Calculated properties

A (0 1 0) slab of MoO2-type technetium dioxide (7.1-Å-thick slab) was studied in revPBE, where its DOS within ~0.2 eV of EF equals 0.623 states/eV per atom. Within DFT-PBEsol, PtSeTe in P-3m1 is found to have a DOS within ~0.2 eV of EF of 0.395 states/eV per atom. A (1 1 0) slab of pyrite iridium oxide (3.4-Å-thick slab) was studied in DFT-PBE, where its DOS within ~0.2 eV of EF equals 0.321 states/eV per atom. A (10-10) slab of In₄Li₅ in P-3m1, trigonal (8.2-Å-thick slab) was studied in DFT (LDA) (remark: doubtful: the cells may differ in a second way, such as a distortion that only some of them made, so their differences needn't come from the stated change), where its DOS within ~0.2 eV of EF equals 0.330 states/eV per atom. Within DFT-PBEsol, a thin film exposing the (010) face of SnGa₃ (thickness t ≈ 8 Å (ordered-cell indices)) (remark: doubtful) is found to have a DOS within ~0.2 eV of EF of 0.255 states/eV per atom. A (0 1 0) slab of TiHf₂CN₂ in Imm2, orthorhombic (4.5-Å-thick slab) was studied in DFT (LDA), where its DOS within ~0.2 eV of EF equals 0.398 states/eV per atom. A (11-20) slab of InTi₂C MAX phase (7.8-Å-thick slab) was studied in DFT-PBEsol, where its DOS within ~0.2 eV of EF equals 0.858 states/eV per atom. A (0 0 1) slab of Al₄Co₃ in C2/m, monoclinic (4.5-Å-thick slab) was studied in DFT-PBEsol, where its DOS within ~0.2 eV of EF equals 1.062 states/eV per atom. Within DFT-PBEsol, a free-standing 2D crystal of ZnSiS₃ in R3m, rhombohedral (3 ML) is found to have a DOS within ~0.2 eV of EF of 0.237 states/eV per atom. 1T-platinum ditelluride was studied in DFT-PBEsol, where its DOS within ~0.2 eV of EF equals 0.419 states/eV per atom. Within DFT-PBE, a (11-20) slab of MoHfN₂ in P-6m2, hexagonal (8.9-Å-thick slab) is found to have a DOS within ~0.2 eV of EF of 0.458 states/eV per atom. Within DFT-PBEsol, PtPdF₆ in R-3, rhombohedral is found to have a DOS within ~0.2 eV of EF of 1.234 states/eV per atom. Within DFT-PBE, PbCdPd₄La₂ in P-3m1, trigonal is found to have a DOS within ~0.2 eV of EF of 0.586 states/eV per atom. Within DFT-r2SCAN, Ni₂Pd in P-3m1, trigonal is found to have a DOS within ~0.2 eV of EF of 1.218 states/eV per atom, a mean magnitude of the group velocity on the Fermi surface of 3.083 10⁵ m/s, a spin polarisation near the Fermi level of -74.23 % and a largest single-site spin moment (m_max) of 0.858 μB. MoP2 in Cmc21 was studied in revPBE, where its DOS within ~0.2 eV of EF equals 0.166 states/eV per atom. Within DFT-PBE, a (0001) slab of χ-Co₃W (4.0-Å-thick slab) is found to have a DOS within ~0.2 eV of EF of 1.109 states/eV per atom, a spin polarisation near the Fermi level of -68.26 % and a largest single-site spin moment (m_max) of 0.766 μB. Within DFT-PBE, a (1 1 0) slab of NiCoFe₂ in P4/mmm, tetragonal (4.1-Å-thick slab) is found to have a DOS within ~0.2 eV of EF of 0.718 states/eV per atom, a spin polarisation near the Fermi level of -59.75 % and a largest single-site spin moment (m_max) of 2.932 μB. A (0 0 1) slab of alpha-VSr₂O₄ in I4/mmm, tetragonal (6.4-Å-thick slab) was studied in revPBE, where its DOS within ~0.2 eV of EF equals 0.429 states/eV per atom, its spin polarisation near the Fermi level equals 87.14 % and its largest single-site spin moment (m_max) equals 0.770 μB. A sheet of MoReS4 in Pmmn (1 layer) was studied in PBE+D3(BJ), where its DOS within ~0.2 eV of EF equals 0.510 states/eV per atom. WGeSi in Cmcm, orthorhombic was studied in DFT-PBE, where its DOS within ~0.2 eV of EF equals 0.171 states/eV per atom. Within rev-vdW-DF2, ordered Hf₀.₅Zr₀.₅Se₂ in R-3m, rhombohedral is found to have a DOS within ~0.2 eV of EF of 0.335 states/eV per atom. A (1 1 0) slab of NbTiSi₄ in F222, orthorhombic (6.2-Å-thick slab) was studied in DFT-PBEsol, where its DOS within ~0.2 eV of EF equals 0.656 states/eV per atom. A thin film exposing the (11-20) face of titanium monoxide (TiO) (~8 Å thick) was studied in rVV10, where its DOS within ~0.2 eV of EF equals 0.765 states/eV per atom. Within DFT-PBE, L12 Fe3Pt in Pm-3m is found to have a DOS within ~0.2 eV of EF of 1.132 states/eV per atom, a spin polarisation near the Fermi level of -37.68 % and a largest single-site spin moment (m_max) of 2.554 μB. In experiments on it, the ordered moment is 2.7 μB (for Fe).